First-principles data

We ran DFT (PBEsol) on the (100) surface of PbCd2S3 (Imm2) (6.3 Å film) and found that its electron affinity is 3.62 eV.
We ran DFT (PBEsol) on the (0001) surface plane of 4H-Ag (16.3 Å thick film) (remark: doubtful: the k-mesh, or the interpolation on it, may be too coarse) and found that its work function is 4.66 eV. Experimentally, Ag (phase not stated) has a work function of 4.5 eV (approximate value, before Cs deposition).
We ran DFT (PBE) on ScAlO₃ (C2/m, #12) (remark: doubtful) and found that its mean electron mass is 1.45 m_e.
We ran HSE06 hybrid DFT on a neutral Zn vacancy in MgZnO2 (R-3m) (28-atom cell) and found that its calculated widest gap near the Fermi level is 4.185 eV, its calculated gap between filled and empty levels is 0.000 eV, its net spin moment of the cell is 1.997 μB and its largest spin moment on one atom is 0.196 μB. Measurements on MgZnO2 (alloy, P63mc) find a band gap of 4.5 eV (film).
When the point defect Si_Ga in In₂GaAlO₄ (P3̄m1, #164) (1 out of 4) is calculated with DFT (PBEsol), the lattice constant a is 2.928 Å, the lattice constant c is 13.15 Å, the mean distance from the doped site to its 6 nearest neighbours is 1.833 Å and the change in volume per atom is 0.064 %.
When the (010) surface plane of Li₃AuS₂ (Ibam, #72) (16.9 Å thick film) is calculated with DFT (PBE) (remark: doubtful: it includes the strain energy of another functional's geometry), the surface energy is 0.49 J/m2.
When BaPbZrSnO₆ (Pmm2, #25) is calculated with SevenNet-0 (machine-learned potential) (remark: doubtful: the cell and its end members may not have kept one structure), the energy of mixing from Pb2ZrSnO6 and Ba2ZrSnO6 in the P4mm structure is 4.262 meV/atom.
We ran DFT (PBEsol) on the (100) surface of Ag2CoSn (P4/nmm) (6.1 Å film) and found that its work function is 4.44 eV.
When Ti2TaMo3 (Cmmm) is calculated with EAM (force field), the volume is 16.6 Å³/atom.
When Co₃Al (Pm3̄m, #221) is calculated with DFT (PBEsol), the density of states within about 0.2 eV of the Fermi level is 1.540 states/eV per atom, the mean Fermi velocity is 1.565 10⁵ m/s, the spin polarisation near the Fermi level is -85.05 % and the largest spin moment on one atom is 1.349 μB.
When the (010) surface plane of In₂AlPSb₂ (Cm, #8) (4.4 Å thick film) is calculated with DFT (PBEsol), the mean distance to the nearest neighbour is 2.493 Å, the distance between the film's outermost nuclei is 3.121 Å and the shortest distance between two atoms is 2.329 Å.
We ran DFT (PBE) on Fe₂W₂Ni (Cmmm, #65) (remark: doubtful: it includes the strain energy of another functional's geometry) and found that its energy of mixing from Fe4Ni and W4Ni in the Fmmm structure is 77.14 meV/atom.